| compound | symmetry | functional | mean atomic volume [Å3/atom] | experiment |
|---|---|---|---|---|
| KF | Fm-3m | PBEsol, at 300 K with vibrations, on the crystal relaxed again in that | 19 | volume 19.11 Å³/atom (diffraction) |
| Lu$_5$Ge$_3$ | P6$_3$/mcm | r2SCAN+rVV10 | 22 | - |
| Cs$_2$W$_3$O$_9$(TeO$_3$) | P6$_3$ | HSEsol | 16 | volume 16.03 Å³/atom (296 K, diffraction) |
| Nb2AlC MAX phase | P63/mmc | PBE0 | 14 | - |